{"compound": "Ba2 O6 Te1 Zn1", "space_group": "Fm-3m", "system": "+1% biaxial strain parallel to (001)", "method": "PBEsol", "energy relative to the unstrained cell [meV/atom]": 1.048, "mean in-plane stress, positive in tension [GPa]": 1.338}
{"compound": "Ge1 Sn1", "space_group": "P3m1", "method": "PBE", "remark": "doubtful", "density of states within about 0.2 eV of the Fermi level [states/eV per atom]": 0.137}
{"compound": "arsenic tritelluride", "system": "nanosheet, uniaxial strain of -1.5% parallel to the shortest primitive vector", "method": "PBEsol", "lattice constant a [Å]": 3.914, "lattice constant b [Å]": 10.04, "mean distance to the nearest neighbour [Å]": 2.711, "height between the outermost atoms [Å]": 5.997, "shortest distance from As to its first shell of neighbours [Å]": 2.636, "longest distance from As to its first shell of neighbours [Å]": 2.920}
{"compound": "Cl2 Co1 Cr1 S2", "system": "nanosheet", "method": "PBEsol", "formation energy [eV/atom]": -0.7}
{"compound": "tetragonal strontium hafnate", "observed": "SrHfO3 (Pnma): band gap 6.1 eV (film, spectroscopic ellipsometry)", "method": "PBE0@PBE", "calculated smallest direct gap [eV]": 6.609}
{"compound": "O5 Pb2 Te1", "space_group": "C2/m", "method": "PBEsol", "hole mass (harmonic mean over directions) [m_e]": 1.388}
{"compound": "Ba1 O6 Sn1 Zr2", "space_group": "Pmm2", "method": "MACE-MPA-0 (machine-learned potential)", "volume [Å³/atom]": 15}
{"compound": "Ag1 Cl6 Cs2 Sc1", "space_group": "P4/mmm", "system": "+1.5% biaxial strain parallel to (001)", "method": "LDA", "energy relative to the unstrained cell [meV/atom]": 3.021, "mean in-plane stress, positive in tension [GPa]": 1.216}
{"compound": "Cd5ZnO6", "space_group": "P-3m1", "method": "SevenNet-0 (machine-learned potential)", "volume [Å³/atom]": 13}
{"compound": "Al3 As3 In2 Sb2", "space_group": "R3m", "method": "optB88-vdW", "formation energy [eV/atom]": -0.3}
{"compound": "Al1 Cr2 Cu1 Se6", "space_group": "R3", "method": "SevenNet-0 (machine-learned potential)", "formation energy [eV/atom]": -0.5}
{"compound": "gallium(III) nitride", "space_group": "P63/mmc", "observed": "GaN (P63mc): formation enthalpy -100 kJ/mol, or -0.54 eV/atom", "method": "PBE", "formation energy [eV/atom]": 0.1}
{"compound": "Al1 As1 Ga1 N1", "space_group": "P3m1", "system": "+2% biaxial strain parallel to (0001)", "method": "SevenNet-l3i5 (machine-learned potential)", "energy relative to the unstrained cell [meV/atom]": 4.736, "mean in-plane stress, positive in tension [GPa]": 2.227}
{"compound": "Nb1 O10 Ta3", "space_group": "Pm", "system": "uniaxial strain ε = -1% along [010]", "method": "PBE", "energy relative to the unstrained cell [meV/atom]": 2.656, "uniaxial stress, positive in tension [GPa]": -5.296}
{"compound": "In4 S1 Se3", "space_group": "Cm", "method": "PET-OMat-S+D3(BJ) (machine-learned potential)", "bulk modulus [GPa]": 28}
{"compound": "Hf2 N6 Ti3 Zr1", "space_group": "Cm", "system": "-2% biaxial strain parallel to (001)", "method": "MACE-MPA-0 (machine-learned potential)", "energy relative to the unstrained cell [meV/atom]": 12.28, "mean in-plane stress, positive in tension [GPa]": -9.103}